DFT results

rhombohedral Sc3Ga3WO12 (space group R3) was studied in OFR2, where its calculated band gap equals 3.47 eV.

trigonal Hg6Se5Te (space group P-3m1) was studied in DFT-PBEsol, where its atomic volume equals 23.6 A^3/atom.

Within DFT-r2SCAN, orthorhombic TiGa2 (space group Cmmm) (remark: doubtful: it includes the strain energy of another functional's geometry) is found to have a formation energy per atom of -0.49 eV/atom.

trigonal Ga2Sb4P5As (space group P3m1) (in the unit cell of Ga2Al4P5As) was studied in DFT-r2SCAN, where its density of states N(E) averaged over approximately E_F ± 0.4 eV equals 0.391 states/eV per atom.

Within DFT-HSE06, monoclinic Na2AuGaF6 (space group C2/m) (-1% (100) biaxial strain) is found to have an atomic volume of 14.6 A^3/atom.

tetragonal Pb3HgTe4 (space group P4/mmm) was studied in DFT-PBEsol, where its atomic volume equals 31.9 A^3/atom.

Ca3Ag3BiP2 (space group P-6) was studied in DFT-r2SCAN, where its crystal density equals 5.970 g/cm^3, its ⟨d_NN⟩ equals 2.827 angstrom, its a-axis lattice constant equals 7.278 angstrom, its cell length c equals 4.334 angstrom and its average distance from the Bi site to its 9 nearest neighbors equals 3.091 angstrom.

Within DFT-PBE, orthorhombic LaFe3Sn6 (space group Pmmn) is found to have a formation energy per atom of -0.15 eV/atom.

tetragonal La2Ir3RhGe4 (space group P-4m2) (under 20 GPa pressure) was studied in DFT (LDA) (remark: doubtful: the k-mesh, or the interpolation on it, may be too coarse), where its density of states N(E) averaged over approximately E_F ± 0.2 eV equals 0.539 states/eV per atom.

Within r²SCAN+SOC, YCd3 (space group Cmcm) (at 2 GPa) is found to have an atomic volume of 23.8 A^3/atom. In experiments on YCd3 (Cmcm) at ambient pressure, the volume is 23.13 Å³/atom (diffraction).

Within rev-vdW-DF2, orthorhombic lead metasilicate (space group Pmmn) (in the unit cell of PbCO3) is found to have a calculated lowest direct bandgap of 3.618 eV.

Within DFT-HSE06, monoclinic Cs2Hg2S3 (space group C2/m) is found to have a calculated lowest direct bandgap of 1.537 eV.

Within DFT-PBEsol, tetragonal Fe3Mn2 (space group I4/mmm) is found to have a total magnetic moment per atom of 1.62 Bohr magnetons per atom.

TiVNi2Si4 (space group P4/mmm) (P4/mmm order with 67% unlike pairs) was studied in MACE-MPA-0 (machine-learned potential), where its energy measured from that of the P4/mmm ordering with an unlike-pair fraction of 33% equals -20.21 meV atom⁻¹.

Within DFT-PBEsol, tetragonal Fe7Mn3PdNi3 (space group P4mm) (remark: doubtful) is found to have an atomic volume of 10.9 A^3/atom.

Within DFT-PBEsol, monoclinic Ag4Hg2Sn2SeS3Te4 (space group Cm) is found to have an atomic volume of 28.6 A^3/atom.

Within DFT (LDA), orthorhombic lithium oxide (space group Pnma) is found to have a calculated band gap of 5.77 eV. In experiments on Li2O (Fm-3m), the band gap is 8.0 eV.

β-lithium orthotantalate (under 10 GPa pressure) was studied in DFT-PBEsol, where its electron effective mass m* equals 1.36 m₀.

rhombohedral Ba2LaSbO6 (space group R-3) (-1.5% (0001) biaxial strain) was studied in DFT-PBEsol, where its electron effective mass m* equals 0.62 m₀.

Within SCAN+rVV10, tetragonal Al4MnCu (space group P4/mmm) is found to have a density of states N(E) averaged over approximately E_F ± 0.2 eV of 0.181 states/eV per atom.

monoclinic HfSn3O8 (space group P2) was studied in DFT-r2SCAN, where its atomic volume equals 12.0 A^3/atom.

Within DFT-PBEsol, chalcopyrite-type zinc silicon phosphide is found to have an atomic volume of 18.7 A^3/atom.

Within DFT-HSE06, SiO2 (space group I-42d) (at 6 GPa) is found to have an electron effective mass m* of 0.50 m₀. As measured, SiO2 (amorphous) has an electron mass of 0.5 m_e (film, tunnelling effective mass, thermally grown thin oxide, Fowler-Nordheim tunnelling).

Within DFT (LDA), tetragonal TiRhCoTl (space group I-4m2) (in the unit cell of TiRhCoCd) is found to have a total magnetic moment per atom of 0.17 Bohr magnetons per atom.